DFT results

Q: What does SOGGA give for a Cd atom occupying a Zn lattice site (Cd_Zn) in tetragonal V2ZnO4 (1 in 4) (remark: not the ground state)?
A: The mean density of states in a window of roughly ±0.4 eV centred on E_F is 0.625 states/eV per atom, the electron spin polarization in an energy window around E_F is 81.32 %, the net spin magnetic moment per cell is 15.81 Bohr magnetons and the maximum atom-resolved spin moment is 1.824 Bohr magnetons.

Q: What does DFT-r2SCAN give for Rh3Pu (Pm-3m)?
A: The cell length a is 3.969 Å, the calculated density is 14.68 g/cm3, the avg. NN distance r_NN is 2.807 Å and the smallest interatomic separation is 2.807 Å.
As measured, it has a = 4.009 Å (diffraction).

Q: What does DFT-PBEsol give for LaAl2Ge2 (P-3m1)?
A: The cell length a is 4.291 Å, the cell parameter along the c axis is 6.935 Å, the calculated density is 5.078 g/cm3, the avg. NN distance r_NN is 2.667 Å and the smallest interatomic separation is 2.560 Å.
Experiment gives it a = 4.297, c = 7.013 Å (diffraction).

Q: What does DFT-r2SCAN give for a neutral Ni-on-Al antisite defect (NiAl) (site 4 of 7) in Al7Ni3CoRh3 (P1) (28-atom cell)?
A: The mean density of states in a window of roughly ±0.4 eV centred on E_F is 0.519 states/eV per atom.

Task: estimate the PET-OMAD-S (machine-learned potential) result for V2Ti3C5 (C2/m).
Answer: B_0 243 GPa

Task: estimate the DFT-PBEsol result for Al3AgSc4 (Pmmm).
Answer: mean density of states in a window of roughly ±0.4 eV centred on E_F 0.690 states/eV per atom

Q: What does DFT-PBEsol give for a neutral Zn-on-Ti antisite defect (ZnTi) (site 1 of 3) in ZnRu6Ti5 (Immm) (24-atom cell)?
A: The mean density of states in a window of roughly ±0.4 eV centred on E_F is 0.572 states/eV per atom.

Task: estimate the DFT-r2SCAN result for a (11-20) slab of MoRbTeO6 (P312) (10.7 Å film).
Answer: calculated band gap 2.85 eV